DFT results

* IrCuAl2 (space group #67), -1.2% biaxial strain in the (010) plane: DFT-PBEsol lattice constant a 5.006 Å, lattice constant b 8.108 Å, lattice constant c 5.138 Å, density 9.865 g/cm³, mean distance to the nearest neighbour 2.514 Å, shortest distance from Ir to its first shell of neighbours 2.525 Å [lab value: IrCuAl2 (Cmme): a = 5.065 Å (X-ray powder diffraction, on the paper's own axes)]
* CoAg (space group #156), -1.5% biaxial strain in the (0001) plane: DFT-PBEsol lattice constant a 2.641 Å, lattice constant c 8.897 Å, density 10.31 g/cm³, mean distance to the nearest neighbour 2.505 Å, shortest distance from Ag to its first shell of neighbours 2.641 Å, longest distance from Ag to its first shell of neighbours 2.945 Å
* Hf2Ti3CN4 (space group R3m), -1% biaxial strain in the (0001) plane: DFT-PBE lattice constant a 3.086 Å, lattice constant c 38.13 Å, density 9.011 g/cm³, mean distance to the nearest neighbour 2.172 Å, shortest distance from N to its first shell of neighbours 2.141 Å, longest distance from N to its first shell of neighbours 2.277 Å
* AlB2N3 (space group #8), +1% uniaxial strain along [001]: DFT-PBE lattice constant a 5.820 Å, lattice constant b 2.639 Å, lattice constant c 7.126 Å, density 2.839 g/cm³, mean distance to the nearest neighbour 1.546 Å, shortest distance from B to its first shell of neighbours 1.483 Å
* TiWSi4 (space group #38), -0.8% biaxial strain in the (001) plane: DFT-PBE lattice constant a 3.863 Å, lattice constant b 3.354 Å, lattice constant c 13.01 Å, density 6.778 g/cm³, mean distance to the nearest neighbour 2.556 Å, shortest distance from Ti to its first shell of neighbours 2.616 Å
* CsK2ScV2O8 (space group #164), -1% uniaxial strain along [11-20]: DFT-PBE lattice constant a 5.865 Å, lattice constant c 7.873 Å, density 3.463 g/cm³, mean distance to the nearest neighbour 2.000 Å, shortest distance from Cs to its first shell of neighbours 3.208 Å, longest distance from Cs to its first shell of neighbours 3.435 Å
* Mn3Ni3AsP2 (space group P-6), +2.4% biaxial strain in the (0001) plane: DFT-PBEsol lattice constant a 6.025 Å, lattice constant c 3.331 Å, density 7.577 g/cm³, mean distance to the nearest neighbour 2.309 Å, shortest distance from As to its first shell of neighbours 2.296 Å, longest distance from As to its first shell of neighbours 2.296 Å
* TiSO5 (space group #62): DFT-PBE lattice constant a 11.21 Å, lattice constant b 5.310 Å, lattice constant c 6.656 Å, density 2.681 g/cm³, mean distance to the nearest neighbour 1.571 Å, shortest distance from Ti to its first shell of neighbours 1.797 Å [lab value: a = 10.953, b = 5.152, c = 6.426 Å (298 K, diffraction, on the paper's own axes); TiSO5 (phase not stated): density = 2.96 g/cm³]